| Crystal | Space group | Case | Functional | Remark | Result | measured |
|---|---|---|---|---|---|---|
| Ba₃ZrOsO₇ | I4mm | - | SevenNet-0 (machine-learned potential) | - | E_form -2.52 eV atom⁻¹ | - |
| PdNiAuZn | F-43m | - | GGA-PBEsol | doubtful | density of states within about 0.2 eV of the Fermi energy 0.555 states/eV per atom | - |
| BaMnAu₂ | P4/mmm | -1% (110) biaxial strain | GGA-PBEsol | - | average volume per atom 21.8 A^3/atom | - |
| In2GaAl2Sb5 | Imm2 | - | LDA | - | average volume per atom 30.3 A^3/atom | - |
| bulk Janus 3R-MoSSe | - | - | GGA-PBE | - | computed band-gap energy 0.68 eV | MoSSe (Janus 1H monolayer, P3m1): optical gap 1.75 eV (monolayer, 77 K, photoluminescence) |
| WCrS₆ | P4/mmm | - | GGA-PBEsol | - | computed band-gap energy 0.00 eV | - |
| BaCaSb₄ | Pm | - | PW91 | - | density of states within about 0.2 eV of the Fermi energy 0.255 states/eV per atom | - |
| InTaO3 | R32 | - | CHGNet 0.3.0 (machine-learned potential) | - | average volume per atom 15.2 A^3/atom | - |
| Ni₂GeSi₂ | I4/mmm | - | MACE-MPA-0 (machine-learned potential) | doubtful: it relaxed to a cell whose proportions differ from the given one's by over 8% | elastic stiffness coefficient c44 24.04 GPa | - |
| TiSi₂O₆ | C2 | +1.5% (001) biaxial strain | HSEsol | - | computed Eg^dir 5.900 eV | - |
| CdSnO₂ | P4mm | - | r2SCAN+rVV10 | - | average volume per atom 16.6 A^3/atom | - |
| In₃GaO₆ | R3 | - | GGA-PBE | - | average volume per atom 12.4 A^3/atom | - |